First-principles data

Task: estimate the DFT-HSE06 result for indium antimonide (+2% uniaxial strain along [110], other dimensions held).
Answer: computed direct band gap 0.184 eV, strain energy E$_s$ 4.675 meV atom⁻¹ and stress along the uniaxial loading direction (positive for tension) 1.849 GPa
As measured, unstrained InSb (F-43m) has a band gap of 0.16 eV.

Q: What does DFT-HSE06 give for wurtzite boron phosphide?
A: The computed direct band gap is 3.654 eV.
Measurements on BP (F-43m) find a smallest direct gap of 4.25 eV (film, photo- and electroreflectance).

Task: estimate the DFT-PBEsol result for B2NP [P-4m2] (at 2 GPa).
Answer: computed direct band gap 1.038 eV

Q: What does DFT-HSE06 give for BeBa$_2$N$_2$ [No. 139] (-1.5% uniaxial strain along [100])?
A: The computed direct band gap is 1.615 eV.

Q: What does DFT-HSE06 give for zircon-type hafnium silicate (+1.5% shear strain between [110] and [001])?
A: The computed direct band gap is 7.119 eV.

Q: What does HISS give for magnesium metastannate [No. 12]?
A: The computed direct band gap is 5.041 eV.

Q: What does revPBE0 give for Sn5Si3 [Cm]?
A: The computed direct band gap is 1.049 eV.

Q: What does DD-RSH-CAM give for chalcostibite copper antimony disulfide (+1% uniaxial strain along [001], other dimensions held)?
A: The computed direct band gap is 1.695 eV.
As measured, unstrained CuSbS2 (orthorhombic chalcostibite, Pnma) has a smallest direct gap of 1.41 eV (powder, UV-VIS-NIR diffuse reflectance).